{"compound": "SrCu2O2", "space_group": "I41/amd", "system": "-1% biaxial strain in the (100) plane", "method": "r²SCAN", "cell volume per atom [A^3/atom]": 15}
{"compound": "CrMoP8", "space_group": "#5", "method": "HSE", "remark": "doubtful", "theoretical direct band gap [eV]": 0.246}
{"compound": "HfZrSbAs", "space_group": "#156", "method": "r²SCAN", "ρ_calc [g/cm³]": 8.789, "avg. NN distance r_NN [Å]": 2.738, "lattice constant a [Å]": 3.918, "lattice constant c [Å]": 26.51}
{"compound": "H4MnAs3NS6", "space_group": "#146", "method": "BLYP", "theoretical bandgap energy [eV]": 1.3, "expt.": "band gap 2.08 eV (optical absorption edge)"}
{"compound": "Pb4Sn2Se5Te", "space_group": "#156", "method": "AM05", "remark": "doubtful: it includes the strain energy of another functional's geometry", "formation energy from the elements [eV per atom]": -0.5}
{"compound": "Mo3AlC2", "space_group": "P63/mmc", "method": "HSE", "density of states within about 0.4 eV of the Fermi energy [states/eV per atom]": 0.584, "Voigt–Reuss–Hill shear modulus [GPa]": 112.3, "modulus of elasticity (Hill average) [GPa]": 291.7, "elastic stiffness coefficient c11 [GPa]": 398.4, "elastic stiffness coefficient c12 [GPa]": 175.6, "elastic stiffness coefficient c13 [GPa]": 159.6}
{"compound": "TiSeS4", "space_group": "#10", "system": "constrained to the ZrSeS4 lattice", "method": "HSE06+D3", "K_0 [GPa]": 20}
{"compound": "FeCo3Pt", "space_group": "#11", "system": "(001) plane strained biaxially by +0.75%", "method": "HISS", "theoretical bandgap energy [eV]": 0.0}
{"compound": "In2AlGaSe4", "space_group": "#1", "system": "(010) plane strained biaxially by -1.6%", "method": "PET-OMAD-S (machine-learned potential)", "cell volume per atom [A^3/atom]": 25}
{"compound": "C9H3BCl4F2N2", "space_group": "#2", "method": "HSE06+D3(BJ)", "remark": "doubtful", "electron effective mass m* [m₀]": 3.20}
{"compound": "InB3N4", "space_group": "Amm2", "system": "+0.75% biaxial strain in the (010) plane", "method": "GGA-PBEsol", "directionally averaged hole effective mass (harmonic mean) [m₀]": 0.566, "strain-induced change in total energy [meV atom⁻¹]": 1.397, "mean in-plane stress σ_∥ (positive = tensile) [GPa]": 3.266}
{"compound": "MoRh3Al2", "space_group": "#123", "system": "under uniaxial strain of +1.5% in the [001] direction, other dimensions fixed", "method": "r²SCAN", "strain-induced change in total energy [meV atom⁻¹]": 3.493, "uniaxial normal stress (compression negative) [GPa]": 5.101}
{"compound": "Sc3Hf2TaIr6", "space_group": "#65", "method": "LDA+SOC", "theoretical bandgap energy [eV]": 0.0}
{"compound": "Zn5HgSSe5", "space_group": "#146", "system": "constrained to the Cd5HgSSe5 lattice", "method": "M05-2X", "theoretical direct band gap [eV]": 3.650}
{"compound": "La2Pt4InPb3", "space_group": "#115", "method": "GGA-PBEsol", "formation energy from the elements [eV per atom]": -0.6}
{"compound": "Fe2Co3PtNi2", "space_group": "Pmm2", "method": "HSE12s", "remark": "doubtful: the cell isn't fully relaxed", "density of states within about 0.2 eV of the Fermi energy [states/eV per atom]": 0.237, "degree of spin polarisation around E_F [%]": -21.77, "maximum local spin moment [Bohr magnetons]": 3.602}
{"compound": "BiAs7S12", "space_group": "Pm", "method": "N12", "electron effective mass m* [m₀]": 0.39}
{"compound": "Co3Pd2Si5", "space_group": "#12", "method": "MACE-MPA-0 (machine-learned potential)", "K_0 [GPa]": 159}
{"compound": "MgAl2Se4", "space_group": "#46", "system": "Ima2 site ordering", "method": "r²SCAN", "ΔE relative to the P-42m configuration [meV atom⁻¹]": 31.04}
{"compound": "C4H7BrINTe2", "space_group": "Cc", "method": "r²SCAN", "directionally averaged hole effective mass (harmonic mean) [m₀]": 2.197}
{"compound": "SiSb4Se7", "space_group": "#164", "method": "rVV10", "cell volume per atom [A^3/atom]": 27}
{"compound": "KAg2PCl6", "space_group": "#146", "system": "(0001) plane strained biaxially by +2%", "method": "HSE", "electron effective mass m* [m₀]": 0.93}
{"compound": "C16H10ZnN4O2", "space_group": "#2", "system": "under an applied pressure of 3 GPa", "method": "LAK", "remark": "doubtful", "electron effective mass m* [m₀]": 5.98}
{"compound": "CsK2Ag3C6", "space_group": "#12", "method": "HSE", "theoretical bandgap energy [eV]": 3.6}
{"compound": "ScMnAsO", "space_group": "#129", "system": "two-up, two-down spin sequence", "method": "SCAN+rVV10", "total magnetic moment per atom [μB per atom]": 0.0}
{"compound": "Ag3P11", "space_group": "#8", "system": "under an applied pressure of 4.5 GPa", "method": "HSE", "longest Ag–X distance (X = first-shell neighbor) [Å]": 2.555, "change in cell volume [%]": -6.674}
{"compound": "HfZrPtTe6", "space_group": "#8", "method": "DFT-LDA", "theoretical bandgap energy [eV]": 0.0}
{"compound": "BaHfPb2O6", "space_group": "#216", "method": "GAM", "remark": "doubtful", "directionally averaged hole effective mass (harmonic mean) [m₀]": 1.650}
{"compound": "Ga5As2Bi3", "space_group": "#119", "method": "r²SCAN", "ρ_calc [g/cm³]": 6.662, "avg. NN distance r_NN [Å]": 2.615, "lattice constant a [Å]": 4.296, "lattice constant c [Å]": 30.39, "mean Bi-site bond distance (CN = 4) [Å]": 2.705}
{"compound": "Pb2Cd2SSe3", "space_group": "Cm", "method": "HSE", "theoretical direct band gap [eV]": 1.378}
{"compound": "V2GaC", "space_group": "#166", "method": "HSE12s", "cell volume per atom [A^3/atom]": 12}
{"compound": "Nb2Co4Pt3", "space_group": "#164", "method": "GGA-PBEsol", "lowest q = 0 optical phonon frequency ν_opt (minus sign if imaginary) [1/cm]": -114.4}